First-principles data

When HBO2 (space group No. 146) is calculated with GGA-PBEsol, the net magnetic moment is 0.0 μB per atom.

We ran r²SCAN on Sn2Ta6B (space group No. 189) and found that its theoretical band gap is 0.0 eV.

When PtLuSi (space group No. 62) is calculated with r²SCAN, the formation energy is -1.3 eV per atom.

When ReLu2O4F5 (space group No. 15) is calculated with r²SCAN, the volume is 16 Å³ per atom.

When SnY3B (space group No. 221) is calculated with r2SCAN+rVV10, the density is 5.25 g/cm³, the energy above competing phases is 62 meV/atom, the cohesive energy is 5.17 eV/atom and the states at Fermi level is 0.26 per eV per atom.

We ran r²SCAN on GaLiCl4 (space group No. 82) and found that its largest longitudinal piezoelectric stress coefficient is 0.09 C/m², its largest longitudinal piezoelectric strain coefficient is 9.9 pC/N, its largest longitudinal piezoelectric voltage coefficient is 269.4 mV m/N, its largest piezoelectric shear coefficient is 35.0 pC/N, its hydrostatic piezoelectric coefficient is 0.0 pC/N and its largest coupling of a longitudinal thickness vibration is 1.4 %.

We ran HSE on GaAgTe2 (space group No. 122) and found that its theoretical least direct gap is 1.19 eV and its density is 5.82 g/cm³. Experimentally, GaAgTe2 (I-42d) has a band gap of 1.36 eV and a density of 6.05 g/cm³ (chalcopyrite, X-ray).

When ReWTe2 (space group No. 174) is calculated with r2SCAN+rVV10, the formation energy is -0.1 eV per atom.

When wurtzite LiI is calculated with HSE, the theoretical band gap is 5.5 eV. As measured, LiI (P63mc) has an optical gap of 6.12 eV (film, exciton spectrum).

When In3TlTe2 (space group No. 156) is calculated with GGA-PBEsol, the logarithmic mean energy of the phonons that couple is 4.6 meV, the London penetration depth without defects is 66 nm, the coherence length without defects is 586 nm, the spread of the superconducting gap over the Fermi surface is 46 % and the product of λ and the phonons' mean square energy is 32 meV².

We ran Boltzmann equation in PET-OMat, on a structure that the potential relaxed and DFT didn't on In3LuNd2O9 (space group No. 185) (temperature: 300) and found that its mean lattice thermal conductivity at 300 K by the Boltzmann equation in a learned potential is 8.08 W/(m K), its lattice thermal conductivity in its best direction at 300 K by the Boltzmann equation in a learned potential is 9.45 W/(m K), its lattice thermal conductivity in its worst direction at 300 K by the Boltzmann equation in a learned potential is 7.39 W/(m K), its ratio of the best direction's lattice thermal conductivity to the worst's at 300 K by the Boltzmann equation in a learned potential is 1.28, its mean lattice thermal conductivity with one isotope of each element at 300 K by the Boltzmann equation in a learned potential is 8.24 W/(m K) and its mean width of the phonons, as a share of their frequency, at 300 K by the Boltzmann equation in a learned potential is 2.3 %.

When LiMnSb (space group R-3m) is calculated with r²SCAN, the holes' distance to the next band at their edge is 0.00 eV, the electrons' least distance to the next band, among the states near their edge is 0.17 eV and the holes' least distance to the next band, among the states near their edge is 0.00 eV.